Simulation summary

Calculations on rock-salt cesium chloride (space group No. 225) with PBE (remark: without LO-TO splitting) yield a top zone-centre optical mode of 87 cm⁻¹. Measurements on CsCl (Pm-3m) find a highest zone-centre phonon of 101 cm⁻¹ (film, far-infrared transmission).
Calculations on ordered HgS0.5Se0.5 (space group No. 115) (ε_[001] = +0.5%, uniaxial) with PBEsol (remark: without LO-TO splitting) yield a top zone-centre optical mode of 227 cm⁻¹.
Calculations on Ga2AlAs2Sb (space group No. 156) (ε_[11-20] = +1%, uniaxial) with r2SCAN (remark: without LO-TO splitting) yield a top zone-centre optical mode of 335 cm⁻¹.
With MACE-MPA-0 (machine-learned potential), we obtain for zinc-blende mercury selenide ((001)-plane biaxial strain: +4.5%, cell clamped out of plane) (remark: without LO-TO splitting) a top zone-centre optical mode of 82 cm⁻¹. In experiments on unstrained HgSe (F-43m), the highest zone-centre phonon is 133 cm⁻¹ (90 K, Raman scattering).
Calculations on AuZn (space group No. 227) with PET-OMat-S (machine-learned potential) (remark: without LO-TO splitting) yield a top zone-centre optical mode of 130 cm⁻¹.
Calculations on MgCuO2 (space group No. 166) with PET-OMat-S (machine-learned potential) (remark: without LO-TO splitting) yield a top zone-centre optical mode of 480 cm⁻¹.
With PET-OMat-S (machine-learned potential), we obtain for Mn6GaPdN2 (space group Fm-3m) (remark: without LO-TO splitting) a top zone-centre optical mode of 549 cm⁻¹.
With LDA, we obtain for Pt3Hg (space group No. 221) (+0.8% (111) biaxial strain) (remark: without LO-TO splitting) a top zone-centre optical mode of 186 cm⁻¹.
With PET-MAD-S 1.6+D3(BJ) (machine-learned potential), we obtain for Mo4S3Se4Te (space group No. 8) (remark: without LO-TO splitting) a top zone-centre optical mode of 420 cm⁻¹.
Calculations on cubic barium chloride (ε_[001] = +1%, uniaxial) with PBEsol (remark: without LO-TO splitting) yield a top zone-centre optical mode of 164 cm⁻¹.
With rev-vdW-DF2, we obtain for lead zirconate (space group No. 99) (remark: without LO-TO splitting) a top zone-centre optical mode of 548 cm⁻¹.
With Tersoff (force field), we obtain for ZnO (space group F-43m) (-1.5% uniaxial strain along [111]) (remark: without LO-TO splitting) a top zone-centre optical mode of 667 cm⁻¹. In the lab, unstrained ZnO (P63mc) shows a highest zone-centre phonon of 551.7 cm⁻¹ (single crystal, 10 K, inelastic neutron scattering).